crystal, symmetry, case, theory, remark, result, experiment
MnFePdNi, "Cmmm, #65", at 1.5 GPa, DFT-LDA, -, unit cell dimension a 7.168 angstrom; lattice parameter b 10.03 angstrom; lattice constant c 2.530 angstrom; ρ 10.07 g/cm³; mean nearest-neighbour distance 2.334 angstrom; mean bond length between the Pd site and its 12 nearest neighbours 2.580 angstrom, -
hexagonal La2O3, "P-3m1, #164", +1% uniaxial strain along [0001], r2SCAN meta-GGA, -, calculated band gap E_g 4.31 eV, unstrained La2O3 (P-3m1): band gap 5.5 eV (optical edge)
RuCoPtSi6, "I4mm, #107", -, PET-OMat-S (machine-learned potential), -, bulk modulus B_0 156 GPa, -
LaPb2TaO6, C2/m, -1.2% biaxial strain in the (001) plane, r2SCAN meta-GGA, -, harmonic mean of the directional hole effective masses 0.894 m_e; E_strained − E_unstrained 2.395 meV atom⁻¹; average in-plane stress (tensile positive) -2.002 GPa, -
MnNiP, "P-62m, #189", +0.8% biaxial strain in the (10-10) plane, DFT (PBEsol), -, lattice constant c 3.428 angstrom; ρ 7.250 g/cm³; mean nearest-neighbour distance 2.232 angstrom; minimum distance from Ni to its nearest neighbors 2.176 angstrom; maximum first-shell Ni–neighbour separation r_max 2.278 angstrom; perpendicular strain ε_⊥ along the (10-10) normal -0.718 %, -
GeSiO4, P21, -, DFT-LDA, -, minimum distance from O to its nearest neighbors 1.613 angstrom; maximum first-shell O–neighbour separation r_max 1.744 angstrom, -
Ba2FeNbO6, I4/mmm, -, WC, -, total magnetic moment per atom 0.49 μ_B/atom, -
Co2Ni2Cu4Al7, "P3m1, #156", -2.4% biaxial strain in the (0001) plane, EAM (force field), -, V/N 14.8 Å3/atom, -
2H-SnS2, "P-3m1, #164", +3% shear strain between [11-20] and [1-100], PBE+D3(BJ), without LO-TO splitting, highest phonon wavenumber at q = 0 (without LO–TO splitting) 335 cm-1, "unstrained SnS2 (P-3m1): highest zone-centre phonon 339 cm⁻¹ (single crystal, room-temperature far-infrared reflectivity)"
HfZrO4, Pc, -, GW (G₀W₀@PBE), -, calculated band gap E_g 5.45 eV, -
B1 NaCl, -, at 2 GPa, r2SCAN meta-GGA, -, V/N 20.5 Å3/atom, "NaCl (Fm-3m) at ambient pressure: volume 22.43 Å³/atom (298 K, diffraction)"
InVSe4, "Pmn2_1, #31", +0.8% biaxial strain in the (001) plane, PBE+D3(BJ), -, E_strained − E_unstrained 0.776 meV atom⁻¹; average in-plane stress (tensile positive) 0.795 GPa, -
WMoSeTe3, "P3m1, #156", -2.25% biaxial strain in the (0001) plane, rev-vdW-DF2, -, average in-plane stress (tensile positive) -4.094 GPa, -
wurtzite AlSb, "P6_3mc, #186", -, GW (G₀W₀@PBE), -, calculated band gap E_g 1.52 eV, "AlSb (sphalerite, F-43m): band gap 1.6 eV (298 K)"
Ge8SSe7, Pm, "+2.4% biaxial strain in the (001) plane, other dimensions held", HSE06@PBE, -, calculated band gap E_g 1.55 eV, -
YPbPS, "P4/mmm, #123", -1.2% biaxial strain in the (001) plane, DFT (PBE), -, perpendicular strain ε_⊥ along the (001) normal 0.315 %, -